Calculated properties

When cubic Mn$_{2}$OsSi (space group F$\bar{4}$3m, no. 216) is calculated with DFT-r2SCAN, the net moment is 1.81 μB/atom.

We ran AM05 on tetragonal NbCu$_{2}$Al (space group P4/mmm, no. 123) (remark: doubtful) and found that its density of states within about 0.2 eV of the Fermi level is 0.536 states/eV per atom and its mean Fermi velocity is 5.423 10⁵ m/s.

When orthorhombic MgHf$_{4}$N$_{5}$ (space group Immm, no. 71) is calculated with DFT-PBEsol (remark: doubtful: two programs disagree under PBEsol), the energy of formation is -1.77 eV/atom.

When monoclinic Bi$_{5}$SiS$_{5}$ (space group C2/m, no. 12) is calculated with DFT-PBEsol, the volume is 25.9 Å³/atom.

Measurements on unstrained C9H9NO2 (P-1) find a volume of 9.20 Å³/atom (150 K, diffraction). When triclinic C$_{9}$H$_{9}$NO$_{2}$ (space group P$\bar{1}$, no. 2) (-2.4% equibiaxial strain in (001)) is calculated with rVV10, the volume is 8.5 Å³/atom.

We ran DFT-r2SCAN on tetragonal CaAu$_{4}$Bi$_{4}$ (space group I4/m, no. 87) and found that its density of states within about 0.2 eV of the Fermi level is 0.354 states/eV per atom.

We ran PET-MAD-S 1.6 (machine-learned potential) on rhombohedral Pb$_{3}$HgS$_{2}$Se$_{2}$ (space group R3m, no. 160) and found that its lowest optical phonon at the zone centre (negative if imaginary) is 29.68 cm⁻¹.

As measured, MoC (phase not stated) has a formation enthalpy of -2 kcal/mol (298 K). When hexagonal molybdenum monocarbide (space group P6$_{3}$/mmc, no. 194) is calculated with BEEF-vdW, the energy of formation is -0.01 eV/atom.

We ran PET-OMat-S (machine-learned potential) on Sr2CaMgCu4As4 (space group C2/m) and found that its volume is 20.6 Å³/atom.

When HfZrTiSe6 (space group Cm) (+2% uniaxial strain along [100], other dimensions held) is calculated with r2SCAN+D3(BJ), the energy relative to the unstrained cell is 3.434 meV/atom and the uniaxial stress, positive in tension is 2.373 GPa.

We ran DFT-r2SCAN on rhombohedral Y$_{3}$As$_{2}$ (space group R$\bar{3}$m, no. 166) and found that its density of states within about 0.2 eV of the Fermi level is 0.767 states/eV per atom, its shear modulus (Hill average) is 24.41 GPa, its Young's modulus (Hill average) is 64.48 GPa, its elastic constant C11 is 114.2 GPa, its elastic constant C12 is 31.66 GPa and its elastic constant C13 is 33.33 GPa.

When Lu8O8H7F (space group R3m) (at 10 GPa) is calculated with DFT-HSE06, the lattice constant a is 7.242 Å, the lattice constant c is 17.66 Å, the density is 9.648 g/cm³, the mean distance to the nearest neighbour is 2.153 Å, the shortest distance from H to its first shell of neighbours is 2.155 Å and the longest distance from H to its first shell of neighbours is 2.572 Å.

We ran MACE-MPA-0+D3(BJ) (machine-learned potential) on rhombohedral SrBi$_{2}$S$_{4}$ (space group R$\bar{3}$m, no. 166) and found that its volume is 26.3 Å³/atom.

We ran DFT (LDA) on trigonal Ru$_{2}$Mn (space group P$\bar{3}$m1, no. 164) (remark: not the ground state; doubtful) and found that its volume is 12.6 Å³/atom.

When tetragonal VCr$_{5}$Sn$_{2}$ (space group P$\bar{4}$m2, no. 115) is calculated with MACE-MPA-0 (machine-learned potential), the volume is 14.1 Å³/atom.

We ran DFT-r2SCAN on V7Ge (space group I4/mmm) and found that its density of states within about 0.2 eV of the Fermi level is 1.275 states/eV per atom.